{"formula": "A15 PtV3", "xc": "GGA-PBE", "crystallographic density D_x [g/cm³]": 10.40, "average nearest-neighbor distance ⟨d_NN⟩ [Å]": 2.475, "lattice parameter a [Å]": 4.808, "average nearest-neighbor distance at the 12-coordinate Pt site [Å]": 2.688, "observed": "a = 4.808 Å (cubic)"}
{"formula": "tetragonal CuMg4Se5", "sg": "I4/mmm", "case": "-0.75% biaxial strain in the (001) plane", "xc": "GGA-PBEsol", "volume per atom [Å³/atom]": 19.2}
{"formula": "rock-salt YN", "sg": "Fm-3m", "case": "+0.8% biaxial strain in the (001) plane", "xc": "SCAN", "volume per atom [Å³/atom]": 14.8, "observed": "unstrained YN (Fm-3m): volume = 14.65 Å³/atom (diffraction)"}
{"formula": "tetragonal OsRe2B2", "sg": "P4/mbm", "xc": "GGA-PBEsol", "ΔE_f [eV per atom]": -0.09}